First-principles data

Compound & Space group & Case & Method & Remark & Result & measured \\
\hline
trigonal Mo4SSe7 & P3m1 & (0001) in-plane biaxial strain of +1.6% & GFN1-xTB (tight binding) & doubtful: it relaxed to a cell whose proportions differ from the given one's by over 8% & volume 20.5 Å³ per atom & - \\
orthorhombic Mg2Zn3O5 & Imm2 & +1% (010) biaxial strain, out-of-plane dimension fixed & DFT-PBEsol & - & mean distance to the nearest neighbour 1.983 Å; shortest distance from Zn to its first shell of neighbours 1.981 Å; longest distance from Zn to its first shell of neighbours 1.998 Å & - \\
orthorhombic TiNbO4 & Cmmm & - & SevenNet-l3i5 (machine-learned potential) & - & volume 11.5 Å³ per atom & - \\
rhombohedral Si3C & R3m & -3% uniaxial deformation along [0001], cell otherwise fixed & Tersoff (force field) & - & lowest optical phonon at the zone centre (negative if imaginary) 227.6 cm⁻¹ & - \\
Cu3SnO & P-4m2 & - & DFT-PBE & doubtful & density of states within about 0.4 eV of the Fermi level 0.468 states/eV per atom & - \\
WC-type NbN & - & (0001) in-plane biaxial strain of +2.25% & SCAN & - & volume 11.2 Å³ per atom & unstrained NbN (P-6m2): volume = 10.44 Å³/atom (diffraction) \\
wurtzite MgTe & P63mc & relaxed from Cmc2_1 & WC & - & energy relative to the wurtzite structure 0.00 meV/atom & - \\
spinel MgAl2S4 & - & - & SevenNet-0+D3(BJ) (machine-learned potential) & without LO-TO splitting & highest zone-center phonon frequency 435 cm⁻¹ & - \\
MoO3 & - & nanosheet & LAK & - & mean electron effective mass 0.82 electron masses & - \\
orthorhombic CoPtPdZn & Pmm2 & +2% (100) biaxial strain, out-of-plane dimension fixed & DFT-PBEsol & doubtful: it includes the strain energy of another functional's geometry & energy relative to the unstrained cell 41.54 meV/atom & - \\
WSSe & - & nanosheet & WC & doubtful & ionization potential 5.87 eV & - \\
hexagonal NbS2 & P63/mmc & - & PBE+D3(BJ) & - & formation energy -1.17 eV per atom & NbS2 (phase not stated): formation enthalpy = -356 kJ/mol, or -1.23 eV/atom (298.15 K) \\